Computed values

Task: estimate the r²SCAN+rVV10 result for C4H5CuN2S3 [P21/c].
Answer: volume per atom 12.2 Å³ per atom
In the lab, it shows a volume of 13.02 Å³/atom (293 K, diffraction).

Q: What does DFT-r2SCAN give for Y3CoGa3Ge2 [P-62m]?
A: The fractional change in magnetic moment per fractional change in volume is 12.4 and the inverse volume compressibility is 86.3 GPa.

Task: estimate the DFT-r2SCAN result for SrIrZnSn [R3m].
Answer: CIE L* 79, redness (a*) 3, b* (CIELAB color) 2 and metric chroma C*ab 4

Q: What does DFT-r2SCAN give for Mg2Pt5Ga [Pbam]?
A: The orbital-resolved DOS at EF for Pt 5d (eV⁻¹ per Pt atom) is 0.45, the orbital-resolved DOS at EF for Ga 4s (eV⁻¹ per Ga atom) is 0.034 and the orbital-resolved DOS at EF for Ga 4p (eV⁻¹ per Ga atom) is 0.25.